DFT results

[AM05] alpha-MgH₂ in P4₂/mnm: average volume per atom = 10 Å³/atom [lab value: volume = 10.27 Å³/atom (diffraction)]
[PET-OMat-S (machine-learned potential)] BeHgS₂ in R3m, +2.4% [0001] uniaxial strain: average volume per atom = 20 Å³/atom
[r²SCAN] alpha-Ti in P63/mmc, -2.4% biaxial strain in the (0001) plane: average volume per atom = 17 Å³/atom [lab value: unstrained Ti (P63/mmc): volume = 17.66 Å³/atom (diffraction)]
[PBE] TiNbCN in P4/mmm: average volume per atom = 10 Å³/atom
[PET-OMAD-S (machine-learned potential)] TiSi₂C₃ in I4̄m2: average volume per atom = 11 Å³/atom
[PET-OMat-S (machine-learned potential)] FeSi-type PtAl: average volume per atom = 15 Å³/atom
[PET-OMAD-S (machine-learned potential)] K in Fm3̄m: average volume per atom = 71 Å³/atom [lab value: K (Im-3m): volume = 71.77 Å³/atom (66 K, diffraction)]
[PBEsol] TiSiO4 in I-4m2: average volume per atom = 10 Å³/atom
[PBE] O3-NaRhO₂: average volume per atom = 11 Å³/atom [lab value: volume = 10.75 Å³/atom (diffraction)]
[r²SCAN] fluorite-type PbF₂, 15 GPa: average volume per atom = 15 Å³/atom [lab value: PbF2 (Fm-3m) at ambient pressure: volume = 18.02 Å³/atom (diffraction)]
[AM05] Ti₂CO in R3̄m: average volume per atom = 10 Å³/atom
[PBEsol] Li₄Zn₄P₃N in P4̄3m: average volume per atom = 14 Å³/atom
[PBEsol] Ru5Ir in R32: average volume per atom = 13 Å³/atom
[LDA] GaInAs2 in I-42d: average volume per atom = 25 Å³/atom
[r²SCAN] rock-salt HfC in Fm-3m, at 4 GPa: average volume per atom = 12 Å³/atom
[LDA] antifluorite K₂Te, 4.5 GPa: average volume per atom = 35 Å³/atom [lab value: K2Te (Fm-3m) at ambient pressure: volume = 45.15 Å³/atom (diffraction)]